First-principles data

Task: estimate the DFT (PBE) result for elemental silicon-XII (biaxially strained by +2% in the (0001) plane).
Answer: volume per atom 19 Å³ per atom
Experiment gives unstrained Si (Fd-3m) a volume of 20.02 Å³/atom (diffraction).